How well do first-principles methods describe Nb2CAs MAX phase (P63/mmc)?

Thermal expansion at 300 K. Calculations give 5.8 10⁻⁶/K with DFT-PBEsol and 5.112 10⁻⁶/K with PET-OMAD-S (machine-learned potential). In the lab it is 7.3 10⁻⁶/K (211 MAX phase, polycrystal, dilatometry) and 5.5 10⁻⁶/K (average over a and c axes, high-temperature diffraction).

Density. Calculations give 7.88 g/cm³ with DFT (r2SCAN), 7.84 g/cm³ with DFT-PBE, 7.93 g/cm³ with r2SCAN+rVV10 and 8.07 g/cm³ with DFT-PBEsol. Measurements give 8.05 g/cm³ and 8.025 g/cm³ (theoretical density from lattice parameters).

Superconducting temperature. Calculations give 1.2 K with r2SCAN, by Allen and Dynes formula, 1 K with anisotropic Eliashberg theory in r2SCAN, 1 K with isotropic Eliashberg theory in r2SCAN, 1 K with DFT (r2SCAN) and 1.2 K with r2SCAN, by McMillan's formula. In the lab it is 2 K (roughly).

Debye temperature. Calculations give 580 K with hybrid DFT (HSE06), 548 K with MS2, 594 K with PBE0, 603 K with HSE06+D3, 590 K with HSEsol, 539 K with optB86b-vdW, 544 K with vdW-DF-cx, 551 K with DFT (LDA), 542 K with LAK, 543 K with DFT-PBEsol, 529 K with DFT-PBE, 544 K with revTPSS, 544 K with OFR2 and 549 K with DFT (r2SCAN). Measurements give 520 K (211 MAX phase, calorimetric).

Lattice constant a. Calculations give 3.314 Å with MS2, 3.349 Å with r2SCAN-L, 3.317 Å with PBE0, 3.315 Å with hybrid DFT (HSE06), 3.399 Å with BLYP, 3.344 Å with DFT (r2SCAN), 3.282 Å with DFT (LDA), 3.366 Å with LAK, 3.352 Å with RPBE, 3.333 Å with DFT-PBE, 3.327 Å with SCAN, 3.311 Å with revTPSS, 3.347 Å with revPBE and 3.301 Å with DFT-PBEsol. In the lab it is 3.31 Å (MAX phase).

Band gap. Calculations give 0.00 eV with DFT-PBEsol, 0.00 eV with PBE+SOC, 0.00 eV with BLYP, 0.00 eV with DFT-PBE, 0.00 eV with WC, 0.00 eV with rSCAN, 0.00 eV with rev-vdW-DF2, 0.00 eV with DFT (LDA), 0.00 eV with DFT (r2SCAN), 0.00 eV with revPBE, 0.00 eV with SCAN, 0.00 eV with LDA+SOC, 0.00 eV with LDA (VWN) and 0.00 eV with PW91. Experiment gives 0 eV (a metal, no gap).

Resistivity at 300 K. Calculations give 17.09 μΩ cm with DFT-PBEsol, 18.16 μΩ cm with phonons alone in r2SCAN, at 300 K and 18 μΩ cm with DFT (r2SCAN). Experiment gives 130 μΩ cm (211 MAX phase, 300 K).

Bulk modulus. Calculations give 181 GPa with BLYP, 230 GPa with hybrid DFT (HSE06), 216 GPa with DFT (r2SCAN), 222 GPa with PBE+D3, 206 GPa with DFT-PBE, 233 GPa with DFT (LDA), 203 GPa with LAK, 206 GPa with B3LYP, 231 GPa with PBE0, 214 GPa with optB86b-vdW, 215 GPa with PBEsol, Reuss's bound at 300 K, on the crystal relaxed again in that, 223 GPa with DFT-PBEsol, 208 GPa with r2SCAN, Reuss's bound at 300 K and 167 GPa with vdW-DF2. Measurements give 224 GPa (295 K, synchrotron X-ray diffraction in a diamond anvil cell to 41 GPa).

Lattice constant c. Calculations give 12.01 Å with BEEF-vdW, 12.03 Å with revPBE, 12.01 Å with DFT-PBE, 11.89 Å with DFT-PBEsol, 11.88 Å with DFT (r2SCAN), 11.84 Å with r2SCANh, 11.87 Å with revPBE+D3, 11.85 Å with hybrid DFT (HSE06), 11.86 Å with r2SCAN+D4, 11.87 Å with r2SCAN+rVV10, 11.93 Å with optB86b-vdW, 12.16 Å with vdW-DF2, 11.91 Å with AM05 and 11.84 Å with PBE0. Experiment gives 11.9 Å (MAX phase).